Simulation summary

Compound  Space group  Case  Theory  Remark  Top optical phonon [cm-1]  experimental value
Ti4HfN5  I4/mmm  -  PET-MAD-S 1.6 (machine-learned potential)  without LO-TO splitting  588  -
Al2NiRu  P4/mmm  -  r²SCAN  without LO-TO splitting  392  -
Y2Sr2O2S3  C2/m  -  MACE-MPA-0 (machine-learned potential)  without LO-TO splitting  568  -
ZnCo3Ti2  R-3m  -  r²SCAN  without LO-TO splitting  417  -
TaNi7  C2/m  -  EAM (force field)  without LO-TO splitting  305  -
Rb2TiWN4  I-4  -  GGA-PBEsol  without LO-TO splitting  1048  -
CuPdPt2Sc4  R-3m  -  PET-OMat-S (machine-learned potential)  without LO-TO splitting  242  -
BiYLa2Te2  Imm2  -  PET-OMat-S (machine-learned potential)  without LO-TO splitting  147  -
PdTe  Fm-3m  -  r²SCAN  without LO-TO splitting  139  -
Y2O3  Pbca  lattice fixed to that of In2O3  GGA-PBEsol  without LO-TO splitting  681  unstrained Y2O3 (Ia-3): highest zone-centre phonon 592 cm⁻¹ (powder, Raman)
V3Cr5  Im-3m  -  PET-OMat-S (machine-learned potential)  without LO-TO splitting  325  -
In7P4As3  R3m  R3m ordered phase, 29% dissimilar pairs  SevenNet-l3i5 (machine-learned potential)  without LO-TO splitting  330  -
L10 PdNi  -  -  r²SCAN  without LO-TO splitting  249  -
Fe4CrV5  P4/mmm  -  SevenNet-l3i5 (machine-learned potential)  without LO-TO splitting  325  -
HfTa  Pm-3m  -0.75% biaxial strain in the (001) plane  PET-OMAD-S (machine-learned potential)  without LO-TO splitting  141  -
Cl  Cmce  P = 6 GPa  vdW-DF-cx  without LO-TO splitting  431  Cl (Cmce) at ambient pressure: highest zone-centre phonon 540 cm⁻¹ (15 K, Raman spectroscopy)